First-principles data

YCo3B2 [P6/mmm, No. 191]
functional: DFT (r2SCAN)
E_coh: 5.50 eV/atom

CaIrO3 [Cmcm]
functional: PBE0
a: 3.161 Å
unit-cell edge length b: 9.848 Å
lattice parameter c: 7.232 Å
experiment: a = 3.146, b = 9.864, c = 7.299 Å (powder X-ray diffraction, on the paper's own axes)

zinc-blende indium monophosphide
functional: revTPSS
elastic stiffness constant C33: 89.4 GPa
elastic stiffness constant C44: 40.7 GPa
elastic stiffness constant C66: 40.7 GPa
experiment: C44 45.6 GPa

2H-aluminium nitride
functional: B3LYP
calculated band gap: 6.1 eV
experiment: band gap 6.2 eV (wurtzite, 298 K)